{"formula": "BeCu2GeTeSe3", "sg": "P1, #1", "xc": "HSE06", "V/N [A^3/atom]": 21.7}
{"formula": "LaTi2Ir3", "sg": "P4/mmm, #123", "xc": "PET-MAD-S 1.6 (machine-learned potential)", "V/N [A^3/atom]": 17.4}
{"formula": "BiGaO3", "sg": "Cm, #8", "case": "+1% isotropic strain within the (001) plane", "xc": "PBEsol", "V/N [A^3/atom]": 13.0}
{"formula": "ScAlN2", "sg": "Pmc21, #26", "case": "+0.75% axial strain in the [010] direction", "xc": "PBEsol", "V/N [A^3/atom]": 11.7}
{"formula": "Zn2C3", "sg": "C2/m, #12", "xc": "HSE06", "V/N [A^3/atom]": 11.8}
{"formula": "SrCaMgPBi", "sg": "Cmc21", "xc": "PET-MAD-S 1.6 (machine-learned potential)", "V/N [A^3/atom]": 29.3}
{"formula": "KMgBiCl6", "sg": "P312, #149", "xc": "r2SCAN", "V/N [A^3/atom]": 30.3}
{"formula": "BNbO4", "sg": "F-43m, #216", "case": "-1% isotropic strain within the (001) plane", "measured": "unstrained BNbO4 (I41/amd): volume 8.81 Å³/atom (diffraction)", "xc": "PBEsol", "V/N [A^3/atom]": 18.2}
{"formula": "stannite Cu2HgSnS4", "xc": "vdW-DF3-opt2", "V/N [A^3/atom]": 21.5}
{"formula": "Ag2ZrTeO6", "sg": "R3, #146", "xc": "r2SCAN", "V/N [A^3/atom]": 13.9}
{"formula": "TiTa2Ru", "sg": "F-43m", "case": "at 9 GPa", "xc": "r2SCAN", "V/N [A^3/atom]": 15.5}
{"formula": "ScRuRh2B", "sg": "P4/mmm, #123", "xc": "MACE-MPA-0 (machine-learned potential)", "V/N [A^3/atom]": 13.9}
{"formula": "ZrNbSn2Sb2", "sg": "P4mm, #99", "xc": "HSE12", "V/N [A^3/atom]": 22.5}
{"formula": "SnCdZnO3", "sg": "P-3m1, #164", "xc": "r2SCAN", "V/N [A^3/atom]": 12.9}
{"formula": "Ca3Cd2Al", "sg": "P4/mmm", "xc": "PBEsol", "V/N [A^3/atom]": 26.1}
{"formula": "Pt2AgAu5", "sg": "I4/mmm", "case": "-1% uniaxial strain along [110]", "xc": "EAM (force field)", "V/N [A^3/atom]": 16.3}